{"formula": "Si", "sg": "Ia-3, No. 206", "case": "biaxial ε∥ = +2%, (001) plane", "xc": "SCC-DFTB (tight binding)", "softest optical mode frequency at q = 0 (negative if unstable) [1/cm]": 172.5}
{"formula": "L10 NiZn", "case": "biaxial ε∥ = -0.8%, (001) plane", "xc": "DFT (PBE)", "softest optical mode frequency at q = 0 (negative if unstable) [1/cm]": 205.4}
{"formula": "Hf2NbO6", "sg": "P-3m1, No. 164", "xc": "MACE-MPA-0 (machine-learned potential)", "softest optical mode frequency at q = 0 (negative if unstable) [1/cm]": 89.09}
{"formula": "cadmoselite (CdSe)", "case": "biaxial ε∥ = +0.75%, (0001) plane", "xc": "SevenNet-0+D3(BJ) (machine-learned potential)", "softest optical mode frequency at q = 0 (negative if unstable) [1/cm]": 33.00}
{"formula": "BaHfS3", "sg": "P63/mmc, No. 194", "xc": "PET-OMat-S (machine-learned potential)", "softest optical mode frequency at q = 0 (negative if unstable) [1/cm]": -80.97}
{"formula": "ordered Mg0.5Zn0.5", "sg": "Fd-3m, No. 227", "xc": "r2SCAN meta-GGA", "softest optical mode frequency at q = 0 (negative if unstable) [1/cm]": 107.5}
{"formula": "Ga3Ti2AlO9", "sg": "P-3m1", "xc": "MACE-MPA-0 (machine-learned potential)", "softest optical mode frequency at q = 0 (negative if unstable) [1/cm]": -260.1}
{"formula": "TiAl2", "sg": "Cmmm", "case": "+1.2% uniaxial strain along [100]", "xc": "DFT (PBE)", "softest optical mode frequency at q = 0 (negative if unstable) [1/cm]": 206.0}
{"formula": "ordered Sn0.25Ge0.5Si0.25O2", "sg": "P2/m, No. 10", "xc": "DFT (PBEsol)", "softest optical mode frequency at q = 0 (negative if unstable) [1/cm]": 142.5, "mean high-frequency relative permittivity": 4.258, "long-wavelength index of refraction (isotropic average)": 2.063}
{"formula": "hexagonal-diamond Ge", "sg": "P63/mmc, No. 194", "case": "(10-10) biaxial strain, ε∥ = +3.6%, ε⊥ = 0", "xc": "Tersoff (force field)", "softest optical mode frequency at q = 0 (negative if unstable) [1/cm]": 109.4}
{"formula": "alpha-HfNBr", "case": "at 8 gigapascals", "xc": "PBE+D3(BJ)", "softest optical mode frequency at q = 0 (negative if unstable) [1/cm]": 49.24, "mean high-frequency relative permittivity": 6.234}
{"formula": "RhCoAl2", "sg": "P4/mmm, No. 123", "case": "uniaxially strained by -1.5% along [100]", "xc": "DFT (PBE)", "softest optical mode frequency at q = 0 (negative if unstable) [1/cm]": 166.8}
{"formula": "ordered Hf0.5Zr0.5SSe", "sg": "Pm, No. 6", "case": "uniaxially strained by +0.8% along [010]", "xc": "PBE+D3(BJ)", "softest optical mode frequency at q = 0 (negative if unstable) [1/cm]": 64.79}
{"formula": "Y2ScAlN4", "sg": "P2/m", "xc": "DFT (PBEsol)", "remark": "doubtful", "softest optical mode frequency at q = 0 (negative if unstable) [1/cm]": 49.31}
{"formula": "ordered Ge0.75Si0.25", "sg": "P-4m2, No. 115", "xc": "DFT-LDA", "softest optical mode frequency at q = 0 (negative if unstable) [1/cm]": 89.39}
{"formula": "TiTaAg2", "sg": "P2/m, No. 10", "xc": "PET-OMat-S (machine-learned potential)", "softest optical mode frequency at q = 0 (negative if unstable) [1/cm]": 42.76}
{"formula": "Ac2ZnSn", "sg": "Fm-3m, No. 225", "case": "biaxial ε∥ = +0.5%, (001) plane", "xc": "DFT (PBEsol)", "softest optical mode frequency at q = 0 (negative if unstable) [1/cm]": 83.87}
{"formula": "Al6N5As", "sg": "Pm, No. 6", "xc": "PET-OMAD-S (machine-learned potential)", "softest optical mode frequency at q = 0 (negative if unstable) [1/cm]": 113.2}
{"formula": "Cs2Cd3P2Se", "sg": "P6/mmm, No. 191", "xc": "DFT (PBE)", "softest optical mode frequency at q = 0 (negative if unstable) [1/cm]": -83.71}
{"formula": "HfSSe", "case": "two-dimensional structure, biaxial strain ε∥ = +0.8%", "xc": "DFT (PBE)", "softest optical mode frequency at q = 0 (negative if unstable) [1/cm]": 106.4}
{"formula": "ordered Ge0.5Si0.5O2", "sg": "Cmmm, No. 65", "case": "uniaxially strained by +2.4% along [001]", "xc": "DFT (PBEsol)", "softest optical mode frequency at q = 0 (negative if unstable) [1/cm]": 190.3, "mean high-frequency relative permittivity": 3.960}
{"formula": "full-Heusler TiFe2Sn", "case": "biaxial ε∥ = -2.4%, (001) plane", "xc": "DFT (PBEsol)", "softest optical mode frequency at q = 0 (negative if unstable) [1/cm]": 223.5}
{"formula": "2H-SnS2", "sg": "P-3m1", "case": "+1.6% biaxial strain in the (0001) plane", "measured": "unstrained SnS2 (P-3m1): electronic permittivity 7.6 (in the basal plane)", "xc": "PBE+D3(BJ)", "softest optical mode frequency at q = 0 (negative if unstable) [1/cm]": 194.0, "mean high-frequency relative permittivity": 8.360}
{"formula": "AuMn2FeO4", "sg": "Pmmm, No. 47", "xc": "MACE-MPA-0 (machine-learned potential)", "softest optical mode frequency at q = 0 (negative if unstable) [1/cm]": -60.92}
{"formula": "SnGe2SeTe2", "sg": "P3m1, No. 156", "xc": "PET-OMAD-S (machine-learned potential)", "softest optical mode frequency at q = 0 (negative if unstable) [1/cm]": 60.16}
{"formula": "cubic NaTaO3", "sg": "Pm-3m, No. 221", "case": "biaxial ε∥ = +3%, (001) plane", "xc": "DFT-LDA", "remark": "doubtful", "softest optical mode frequency at q = 0 (negative if unstable) [1/cm]": -183.3}
{"formula": "ordered Mg0.5Zn0.5S0.5Se0.5", "sg": "P3m1, No. 156", "case": "uniaxially strained by -0.8% along [0001]", "xc": "DFT (PBEsol)", "softest optical mode frequency at q = 0 (negative if unstable) [1/cm]": 38.48, "mean high-frequency relative permittivity": 5.481, "long-wavelength index of refraction (isotropic average)": 2.341}
{"formula": "Ta2Ru2RhCo3", "sg": "C2/m, No. 12", "xc": "MACE-MPA-0 (machine-learned potential)", "softest optical mode frequency at q = 0 (negative if unstable) [1/cm]": 40.57}
{"formula": "1T-TiTe2", "sg": "P-3m1", "case": "-0.8% biaxial strain in the (0001) plane", "xc": "r2SCAN+D3(BJ)", "softest optical mode frequency at q = 0 (negative if unstable) [1/cm]": 103.5}
{"formula": "TiMoN2", "sg": "P63/mmc, No. 194", "case": "biaxial ε∥ = -1%, (0001) plane", "xc": "PET-OMat-S (machine-learned potential)", "softest optical mode frequency at q = 0 (negative if unstable) [1/cm]": 123.7}
{"formula": "hexagonal WSi2", "xc": "PET-OMat-S+D3(BJ) (machine-learned potential)", "softest optical mode frequency at q = 0 (negative if unstable) [1/cm]": 145.5}
{"formula": "Co2InSb", "sg": "P21, No. 4", "xc": "PET-OMat-S (machine-learned potential)", "softest optical mode frequency at q = 0 (negative if unstable) [1/cm]": 37.60}